At the r2SCAN meta-GGA level, rock-salt TiN [Fm-3m] shows a phonon-limited resistivity at 300 K of 16.9 μΩ cm. Experimentally, TiN (Fm-3m) has a resistivity of 21.7 μΩ cm (bulk).

At the DFT (PBEsol) level, Hf2InC MAX phase shows a phonon-limited resistivity at 300 K of 11.9 μΩ cm. In the lab, Hf2InC (P63/mmc) shows a resistivity of 20 μΩ cm (polycrystal, 295 K).

At the DFT (PBEsol) level, hcp Na shows a phonon-limited resistivity at 300 K of 3.5 μΩ cm. Experimentally, Na (Im-3m) has a resistivity of 4.2 μΩ cm (DC).

According to r2SCAN meta-GGA, beta-tin Si [I41/amd] has a phonon-limited resistivity at 300 K of 7.7 μΩ cm.